Crystal, Space group, System, Method, Remark, Result, expt.
ordered Ga0.5Al0.5N, #156, on the lattice of InAlN2, r2SCAN, -, mean distance to the nearest neighbour 2.021 Å; mean distance from the Ga site to its 4 nearest neighbours 2.054 Å, -
LaIn3, #221, -, PBE, -, density 7.278 g/cm³; mean distance to the nearest neighbour 3.391 Å; lattice constant a 4.796 Å; mean distance from the In site to its 12 nearest neighbours 3.391 Å, a = 4.732 Å
CaPb2PSb, #156, -, PBE, without LO-TO splitting, highest zone-center phonon frequency 230 cm-1, -
SnCdSeTe, R3m, -, LDA, -, bulk modulus 59 GPa, -
GeSi3, R-3m, -, GFN1-xTB (tight binding), -, volume 22.5 Å³/atom, -
Cr3TaCN3, #156, -1.6% uniaxial strain along [0001], PET-MAD-S 1.6 (machine-learned potential), -, lowest optical phonon at the zone centre (negative if imaginary) 141.6 cm⁻¹, -
beta-tin nitride, #176, -, PBE, -, formation energy 0.35 eV/atom, -
CaMgV2P4, P4/mmm, -, MACE-MPA-0 (machine-learned potential), -, volume 17.5 Å³/atom, -
ordered Cd0.6Hg0.4Se, #119, -, HSE06, -, calculated smallest direct gap 0.791 eV, -
Cd2SeS, P-4m2, -1% uniaxial strain along [100], CHGNet 0.3.0+D3(BJ) (machine-learned potential), -, lowest optical phonon at the zone centre (negative if imaginary) 45.29 cm⁻¹, -
ordered Si0.5Ge0.5, #156, -, GFN1-xTB (tight binding), -, volume 23.0 Å³/atom, -
NiCu, #166, -, SCAN, -, density of states within about 0.2 eV of the Fermi level 0.788 states/eV per atom; mean Fermi velocity 3.749 10⁵ m/s; spin polarisation near the Fermi level -60.47 %; largest spin moment on one atom 0.700 μB, -
CaGd2O4, #227, -, PBE+U, -, volume 16.8 Å³/atom, -
Mo4InSe8, #216, -, PW91, doubtful: it includes the strain energy of another functional's geometry, formation energy -0.55 eV/atom, -
TiBi, Fm-3m, on the lattice of ScBi, PBEsol, -, net magnetic moment 0.36 μB/atom, -
Co2Ag2AlSb, #156, -, SevenNet-l3i5 (machine-learned potential), -, volume 16.8 Å³/atom, -
Sc3CoB2C2, #44, -, PET-OMat-S (machine-learned potential), -, formation energy -0.41 eV/atom, -
B2NP, Cm, -2.4% uniaxial strain along [001], SevenNet-0+D3(BJ) (machine-learned potential), -, "energy relative to the unstrained cell 4.324 meV/atom; uniaxial stress, positive in tension -5.941 GPa", -
Si2GeO6, #21, -1.2% biaxial strain in the (100) plane, HSE06@PBE, -, calculated smallest direct gap 6.500 eV, -
CrMo3O12, #6, -, vdW-DF2, -, calculated band gap 1.04 eV, -
Ti2NBr, #187, +2% biaxial strain in the (0001) plane, PET-OMat-S (machine-learned potential), without LO-TO splitting, highest zone-center phonon frequency 419 cm-1, -
L10 NiFe, -, -, PBE, -, net magnetic moment 1.58 μB/atom, "NiFe (alloy, Fm-3m): saturation moment per atom = 1.64 μB (magnetic induction)"
Sc2BiO4I, #123, -, MACE-MPA-0 (machine-learned potential), -, lowest optical phonon at the zone centre (negative if imaginary) -25.76 cm⁻¹, -
W2Mo2S7Se, P3m1, at 2 GPa, PET-OMat-S+D3(BJ) (machine-learned potential), -, volume 17.2 Å³/atom, -